First-principles data

Ti₃NbSi₂Ge₂ (Pmmm) was studied in DFT (LDA), where its cell volume per atom equals 14.8 Å3/atom.

HgSO4 (Pmn21) was studied in PW91, where its theoretical E_g equals 1.44 eV. In the lab, it shows a band gap of 4.13 eV (298 K, UV-Vis-NIR transmittance).